Simulation summary

DFT-PBEsol run on CuIrCa2N2 (Pmmm, #47) finished: lowest zone-center optical phonon frequency (negative if imaginary) = 74.63 cm⁻¹
PET-MAD-S 1.6+D3(BJ) (machine-learned potential) run on TeAsI (P3m1) (remark: without LO-TO splitting) finished: maximum zone-center phonon frequency (no LO-TO splitting) = 215 cm⁻¹
DFT-PBEsol run on Ta2Zr3VN6 (P-6m2) finished: formation enthalpy = -1.49 eV/atom
SevenNet-l3i5 (machine-learned potential) run on HfPb2GeO8 (Cmm2) finished: V/N = 12.9 Å³/atom
DFT (r2SCAN) run on RbYS2 (P63/mmc), +2.25% biaxial strain in the (10-10) plane finished: calculated energy gap = 2.71 eV; vs observed: RbYS2 (R-3m): band gap 4.04 eV (doped, band edge in photoluminescence excitation)
DFT (r2SCAN) run on MgCd4S4Te (I-4m2, #119) finished: mh* (harmonic average over directions) = 0.584 m_0
PET-OMat-S (machine-learned potential) run on CuTi2Ge (P4/mmm, #123), biaxially strained by -0.5% in the (001) plane (remark: without LO-TO splitting) finished: maximum zone-center phonon frequency (no LO-TO splitting) = 316 cm⁻¹
MACE-MPA-0 (machine-learned potential) run on AuAg2MnS4 (I-42m, #121), biaxially strained by -0.5% in the (001) plane finished: lowest zone-center optical phonon frequency (negative if imaginary) = 23.26 cm⁻¹
DFT (r2SCAN) run on V3B4 (Immm, #71), ε_[100] = +1%, uniaxial finished: density of states within about 0.2 eV of the Fermi energy = 0.383 states/eV per atom, E_strain = 1.603 meV per atom, axial stress under uniaxial loading (tensile positive) = 6.088 GPa
DFT-PBEsol run on LuScAu2O6 (P2/m), +4.5% biaxial strain in the (100) plane, other dimensions held finished: E_strain = 60.60 meV per atom, average in-plane normal stress (+ tensile, − compressive) = 14.67 GPa
DFT (r2SCAN) run on GaNaSi (P6_3/mmc, #194) finished: mh* (harmonic average over directions) = 0.195 m_0
rVV10 run on WTaS3Te (P3m1, #156), ε_[1-100] = +1%, uniaxial finished: V/N = 21.2 Å³/atom
r²SCAN+rVV10 run on V2Pt (Fmmm) finished: formation enthalpy = -0.38 eV/atom
MS-B86bl run on HfTi2N3 (Immm, #71) finished: calculated energy gap = 0.00 eV
DFT (r2SCAN) run on NiBaF6 (R-3m, #166), ε_[1-100] = -1%, uniaxial finished: c-axis lattice parameter = 6.977 angstrom, density = 4.802 g/cc, average nearest-neighbor distance = 1.898 angstrom, minimum distance from F to its nearest neighbors = 1.775 angstrom, d_max from F to its first coordination shell = 1.776 angstrom, average lateral strain = 0.262 %
hybrid DFT (HSE06) run on Zr3Cu2 (I4/mmm) finished: lowest zone-center optical phonon frequency (negative if imaginary) = 105.4 cm⁻¹
hybrid DFT (HSE06) run on MgSc2O4 (Cmce) finished: CBM effective mass = 1.07 m_0
PET-OMAD-S (machine-learned potential) run on Zn3Hg2S2Se3 (R3m, #160) finished: C44 = 19.40 GPa, polycrystalline Poisson's ratio ν (Hill average) = 0.341, polycrystalline P-wave velocity = 3.733 km/s, speed of sound (shear waves, polycrystal) = 1.835 km/s, ΘD (elastic) = 214.3 K
DFT (r2SCAN) run on V4C (I4_1/amd, #141) finished: V/N = 11.8 Å³/atom
DFT-PBEsol run on AlZnPO (Pca2_1, #29) finished: speed of sound (shear waves, polycrystal) = 3.223 km/s, ΘD (elastic) = 432.3 K
DFT (LDA) run on Zr3HfSeTe7 (Pm, #6) (remark: doubtful: it includes the strain energy of another functional's geometry) finished: formation enthalpy = -0.91 eV/atom
MACE-MPA-0 (machine-learned potential) run on WRu (Cmmm) finished: V/N = 15.1 Å³/atom
DFT-PBEsol run on ZnMgLa2N (P4/mmm, #123), P = 1.5 GPa finished: density of states within about 0.2 eV of the Fermi energy = 0.709 states/eV per atom
DFT-PBEsol run on TlScK2I6 (R3, #146) finished: lowest zone-center optical phonon frequency (negative if imaginary) = 27.84 cm⁻¹, mean electronic dielectric constant ε∞ = 4.375, long-wavelength refractive index n∞ averaged over polarisation directions = 2.092
optPBE-vdW run on AgCu3Ba2O4 (C2/m, #12), ε_[010] = +2%, uniaxial finished: calculated min. direct gap = 1.610 eV
DFT-PBEsol run on IrCdLiH6 (F-43m, #216) finished: mh* (harmonic average over directions) = 0.648 m_0, modulus of rigidity (Hill average) = 29.18 GPa, aggregate Young's modulus Y (VRH) = 76.70 GPa, C11 = 103.9 GPa, C12 = 51.25 GPa
hybrid DFT (HSE06) run on SnCu2Te3 (Imm2, #44), biaxially strained by +1.6% in the (001) plane finished: V/N = 29.4 Å³/atom
DFT-PBEsol run on CsHSe (P2_1/m, #11) finished: CBM effective mass = 0.34 m_0
rVV10 run on YVS4 (P-1) finished: formation enthalpy = -1.41 eV/atom
hybrid DFT (HSE06) run on Ag5YAs (P4/mmm, #123) finished: calculated energy gap = 0.00 eV
DFT (LDA) run on Ti2HfGeO8 (C2/m, #12) (remark: doubtful: it includes the strain energy of another functional's geometry) finished: formation enthalpy = -3.17 eV/atom
PET-OMat-S (machine-learned potential) run on Sn3Ni2Cu4Sb3 (R32, #155), biaxially strained by +2% in the (11-20) plane finished: E_strain = 5.051 meV per atom, average in-plane normal stress (+ tensile, − compressive) = 2.211 GPa